Simulation summary

HSE06 predicts that C4H6Cl4N2Te [P-1] has a calculated direct band gap of 4.26 eV, a calculated SOC-corrected band gap of 4.07 eV and a calculated minimum vertical band gap in the presence of SOC of 4.10 eV.

HSE06 predicts that tetragonal Tl2TeBr6 [P4/mnc] has a calculated direct band gap of 2.84 eV, a calculated SOC-corrected band gap of 2.44 eV and a calculated minimum vertical band gap in the presence of SOC of 2.60 eV. Experimentally, Tl2TeBr6 (P4/mnc) has an optical gap of 2.06 eV (optical).

HSE06 predicts that monoclinic Nb2Gd4Na2K2O13 [C2/c] has a calculated direct band gap of 5.49 eV.

HSE06 gives rhombohedral AgTl2NaF6 [R3] a calculated direct band gap of 3.72 eV, a calculated SOC-corrected band gap of 3.45 eV and a calculated minimum vertical band gap in the presence of SOC of 3.59 eV.

r²SCAN+U predicts that CsNiO2 [C2/m] has a calculated direct band gap of 1.88 eV.

r²SCAN+U predicts that Cu(HSeO3)2 [P21/c] has a calculated direct band gap of 2.69 eV.

r2SCAN gives tetragonal Ta2SrRb2O7 [I4/mmm] a calculated direct band gap of 3.11 eV and a calculated SOC-corrected band gap of 2.60 eV.

r²SCAN+U predicts that monoclinic Cu8Fe2O21P4 [C2/m] has a calculated direct band gap of 1.29 eV.

HSE06 predicts that trigonal PtRaPoO6 [P312] has a calculated direct band gap of 2.67 eV, a calculated SOC-corrected band gap of 2.11 eV and a calculated minimum vertical band gap in the presence of SOC of 2.44 eV.

r2SCAN predicts that orthorhombic Sn2Pt2TaLa [Pmn21] has a calculated direct band gap of 0.84 eV and a calculated SOC-corrected band gap of 0.65 eV.

HSE06 predicts that CaSnI [R-3m] has a calculated direct band gap of 1.35 eV, a calculated SOC-corrected band gap of 0.84 eV and a calculated minimum vertical band gap in the presence of SOC of 1.22 eV.

GW (G0W0 from r²SCAN) predicts that zinc-blende ZnS [F-43m] has a calculated direct band gap of 3.74 eV, a QP renormalization factor Z_VBM of 0.78, a CBM quasiparticle weight Z of 0.81, a calculated SOC-corrected band gap of 3.72 eV and a calculated minimum vertical band gap in the presence of SOC of 3.72 eV. Experimentally, it has a band gap of 3.6 eV (sphalerite) and a band gap of 3.8 eV (sphalerite, p-type).